DFT results

- monoclinic ordered BaInAs$_{0.25}$P$_{0.75}$ (Pm): SevenNet-0 (machine-learned potential) mean atomic volume 32.0 A^3/atom
- rhombohedral TaV$_2$N$_3$ (R32): r2SCAN meta-GGA mean atomic volume 9.3 A^3/atom
- hexagonal Zr$_3$Co$_2$PtAl$_3$ (P$\bar{6}$2m): r2SCAN meta-GGA mean atomic volume 16.4 A^3/atom
- YWC2 (Pnma): r²SCAN+D3(BJ)-ATM mean atomic volume 12.9 A^3/atom
- tetragonal ordered Na$_{0.5}$Li$_{0.5}$CaTlSn (P$\bar{4}$m2): HSE06 hybrid DFT mean atomic volume 26.9 A^3/atom
- MgZn3C4N8 (R-3m): DFT (PBEsol) mean atomic volume 10.6 A^3/atom
- orthorhombic ordered Hf$_{1.5}$Zr$_{0.5}$Au$_2$In (Amm2): r²SCAN+rVV10 mean atomic volume 19.8 A^3/atom
- hexagonal Ru$_2$CoNi (P$\bar{6}$m2): DFT (PBEsol) mean atomic volume 12.0 A^3/atom
- cubic AgInBi (F$\bar{4}$3m): r²SCAN+SOC mean atomic volume 27.3 A^3/atom
- monoclinic La$_2$W$_3$O$_{12}$ (lanthanum(III) tungstate) (C2/c): DFT (PBEsol) mean atomic volume 15.0 A^3/atom
- orthorhombic Mg$_2$NiS$_4$ (Cmmm): DFT (PBEsol) mean atomic volume 18.3 A^3/atom
- ScGa (Cmcm): DFT (PBEsol) mean atomic volume 19.4 A^3/atom; vs measured: volume 19.98 Å³/atom (diffraction)
- B2CS (I-42d): PBEsol+D3(BJ) mean atomic volume 8.6 A^3/atom
- monoclinic Fe$_2$Ru$_3$Co$_4$Ni (Pm): MACE-MPA-0 (machine-learned potential) mean atomic volume 12.1 A^3/atom
- AuInTe2 (I-42m): r2SCAN meta-GGA mean atomic volume 35.0 A^3/atom
- orthorhombic Sr$_2$CeO$_4$ (distrontium cerium oxide) (Pbam): DFT (PBEsol) mean atomic volume 16.0 A^3/atom
- CdTa2O6 (C2/m): r2SCAN meta-GGA mean atomic volume 13.4 A^3/atom
- monoclinic Cu$_2$CdGeSTe$_3$ (Cm): r2SCAN meta-GGA mean atomic volume 26.2 A^3/atom
- tetragonal TiNb$_2$Ge$_2$ (P4/mbm): DFT (PBEsol) mean atomic volume 16.1 A^3/atom
- tetragonal ordered Mg$_{0.5}$Zn$_{0.5}$Hf$_{0.5}$Zr$_{0.5}$ (P4mm): r²SCAN+SOC mean atomic volume 20.1 A^3/atom
- Zn6S5Se (C222): r2SCAN meta-GGA mean atomic volume 20.1 A^3/atom
- cubic Mn$_3$Pt (Pm$\bar{3}$m): MACE-MPA-0 (machine-learned potential) mean atomic volume 13.5 A^3/atom
- monoclinic Ba$_3$Ga$_2$ (C2/c): PET-OMat-S (machine-learned potential) mean atomic volume 37.7 A^3/atom
- monoclinic Au$_4$AgSn (C2/m): DFT (PBEsol) mean atomic volume 17.8 A^3/atom
- BeCdSi2P4 (I-4): PBEsol+D3 mean atomic volume 18.3 A^3/atom
- Mg3S2Se (Immm): HSE06 hybrid DFT mean atomic volume 18.5 A^3/atom
- Cs2TeCl4I2 (I4/mmm): r2SCAN meta-GGA mean atomic volume 37.8 A^3/atom
- rhombohedral Au$_3$TaSeS$_3$ (R3m): DFT (PBEsol) mean atomic volume 25.6 A^3/atom
- triclinic ordered In$_{0.5}$Ga$_{1.5}$B$_2$As$_3$Sb (P1): r2SCAN meta-GGA mean atomic volume 19.7 A^3/atom
- orthorhombic ordered FrBr$_{0.8}$I$_{0.2}$ (Immm): r²SCAN+D3(BJ) mean atomic volume 52.9 A^3/atom
- Sr4SiGeO8 (Cmmm): r2SCAN meta-GGA mean atomic volume 12.5 A^3/atom
- orthorhombic HfRuCoAl (Imm2): HSE06 hybrid DFT mean atomic volume 14.2 A^3/atom